Sn4Se3S (Pm-3m) by GW (G0W0@PBEsol) (remark: doubtful: the gap is so narrow that the bands may be crossed or inverted) -> calculated smallest direct gap 0.092 eV [expt.: Sn4Se3S (alloy, Pnma): band gap = 0.94 eV (300 K)]